At the r2SCAN+U level, Zn2WO4 (C2/c) shows a static k value of 19.6.
According to r2SCAN+U and HSE06, monoclinic Ca2TiWO6 (P21/c) has a static k value of 32.1.
According to DFT (r2SCAN), orthorhombic SrAu2P4 (Fddd) has a static k value of 18.7.
At the DFT (r2SCAN) level, hexagonal Nd3CuSnS7 (P63) shows a static k value of 15.0.
According to DFT (r2SCAN), hexagonal LiBeSb (P63mc) has a static k value of 16.9.
At the r2SCAN and r2SCAN+rVV10 level, cubic Cd3BeSe4 (P-43m) shows a static k value of 9.6.
At the r2SCAN and HSE06 level, monoclinic AgCu2F6 (P21/c) shows a static k value of 5.7.
According to r2SCAN+U and HSE06, SnGeVO6 (P42nm) has a static k value of 27.8.
According to r2SCAN+U and HSE06, Ca2MnSbO6 (P21/m) has a static k value of 17.7.
At the r2SCAN+rVV10 and HSE06 level, tetragonal Mg4MnSe5 (I-4) shows a static k value of 6.8.
At the DFT (r2SCAN) level, rhombohedral YAuO2 (R-3m) shows a static k value of 11.1.
In the lab, SrMnO3 (Pm-3m) shows a static permittivity of 110 (5 K, dielectric measurement at 1 MHz). According to r2SCAN+U and HSE06, cubic SrMnO3 (Pm-3m) has a static k value of 94.2.
According to r2SCAN and HSE06, tetragonal PtVO4 (I41md) has a static k value of 25.5.
According to DFT (r2SCAN), orthorhombic La3AlO6 (Cmc21) has a static k value of 17.2.
According to r2SCAN and r2SCAN+rVV10, orthorhombic Ba2ScGaTe5 (Cmc21) has a static k value of 15.1.
At the r2SCAN and r2SCAN+rVV10 level, beta-In(IO3)3 shows a static k value of 11.9.